KBiP₂S₇ in P2₁/c, No. 14 was studied in r²SCAN+rVV10, where its cell volume per atom equals 24 Å³ per atom.
C<sub>20</sub>H<sub>8</sub>F<sub>10</sub>O<sub>4</sub> in P-1 was studied in r²SCAN+rVV10, where its cell volume per atom equals 10 Å³ per atom. Experimentally, C20H8F10O4 (P-1) has a volume of 11.55 Å³/atom (203 K, diffraction).
C18H16B2F8N4 in P-1 was studied in r²SCAN+rVV10, where its cell volume per atom equals 9 Å³ per atom. Experiment gives it a volume of 10.11 Å³/atom (180 K, diffraction).
Ba<sub>4</sub>InSb<sub>4</sub> in P4<sub>2</sub>/nmc was studied in r²SCAN+rVV10, where its cell volume per atom equals 41 Å³ per atom.
Within r2SCAN, LiAlSbS<sub>4</sub> in Imma is found to have a cell volume per atom of 20 Å³ per atom.
BaLaMg<sub>10</sub> in Pmmm was studied in r2SCAN, where its cell volume per atom equals 28 Å³ per atom.
Ca2NiZn7 in P-4m2 was studied in r2SCAN, where its cell volume per atom equals 18 Å³ per atom.
ScFe<sub>2</sub>Ge<sub>2</sub> in Pbcm was studied in r2SCAN, where its cell volume per atom equals 14 Å³ per atom.